Calculated properties

compound & space group & case & experiment & method & result \\
\hline
rocksalt zirconium nitride & - & - & ZrN (Fm-3m): plasma energy = 7.35 eV (film, 295 K, Drude-Lorentz fit to published optical spectra) & r2SCAN & mean density of states in a window of roughly ±0.2 eV centred on E$_F$ 0.327 states/eV per atom; average Fermi velocity 10.38 10⁵ m/s; free-carrier plasma energy averaged over all directions 8.887 eV; direction-averaged ρλ 6.724 10⁻¹⁶ Ω m² \\
C$_2$SiTa & P$\bar{4}$m2, tetragonal & - & - & LDA & mean density of states in a window of roughly ±0.2 eV centred on E$_F$ 0.237 states/eV per atom \\
N$_2$RuV & P$\bar{6}$m2, hexagonal & constrained to the TaVN$_2$ lattice & - & PBE & mean density of states in a window of roughly ±0.2 eV centred on E$_F$ 0.796 states/eV per atom; average Fermi velocity 2.934 10⁵ m/s \\
CPVW & R3m, rhombohedral & - & - & PBE & mean density of states in a window of roughly ±0.2 eV centred on E$_F$ 0.518 states/eV per atom; average Fermi velocity 3.462 10⁵ m/s \\